{"compound": "K2BrF", "space_group": "P4/mmm", "method": "DFT (PBEsol)", "volume [Å^3/atom]": 28.9}
{"compound": "TaZrC2", "space_group": "P-6m2", "method": "DFT-LDA", "volume [Å^3/atom]": 11.9}
{"compound": "wurtzite ZnO", "space_group": "P6_3mc", "system": "(0001) in-plane biaxial strain of +2.25%", "method": "DFT (PBEsol)", "volume [Å^3/atom]": 12.0, "measured": "unstrained ZnO (P63mc): volume = 11.90 Å³/atom (293 K, diffraction)"}
{"compound": "PtCu3", "space_group": "Pm-3m", "method": "DFT (r2SCAN)", "volume [Å^3/atom]": 12.5}